B1 SrS; r2SCANh; calculated VBM–CBM gap 3.44 eV; vs experimental value: band gap 4.1 eV
CsCl-type RuSi (Pm-3m, cubic); MS2 (remark: doubtful); near-Fermi-level density of states (DOS, window half-width ≈ 0.2 eV) 0.114 states/eV per atom
Al2PSb (P3m1), -4.5% biaxial strain in the (0001) plane; PBE+D3(BJ); atomic volume 22.7 Å³ per atom
BaAgSF (P4/nmm); DFT-PBEsol; calculated VBM–CBM gap 1.47 eV
Hf3ScN4 (Pm-3m, cubic); DFT-PBEsol; G_Hill 182.2 GPa; VRH Young's modulus 448.2 GPa; maximum zone-centre phonon frequency ω_max of the modelled cell 520.1 1/cm; excess enthalpy over a mechanical mixture of Fm-3m HfN and Fm-3m ScN -54.23 meV atom⁻¹; ν (Hill average) 0.230; polycrystalline longitudinal elastic wave velocity vl 6.650 km/s
β-cristobalite SiO2 (I-42d, tetragonal), external pressure of 8 GPa; Tersoff (force field); atomic volume 14.4 Å³ per atom; vs experimental value: SiO2 (P3221) at ambient pressure: volume 12.54 Å³/atom (diffraction)
SiC (Cmmm, orthorhombic), shear strain of +2.25% between the [010] and [100] directions; DFT (LDA); energy relative to the unstrained structure 0.289 meV atom⁻¹; τ 0.314 GPa
wurtzite ZnO, (0001) biaxial strain, ε = +1.2%; PET-MAD-S 1.6 (machine-learned potential); energy relative to the unstrained structure 2.337 meV atom⁻¹; avg. in-plane stress (+ = tension) 2.622 GPa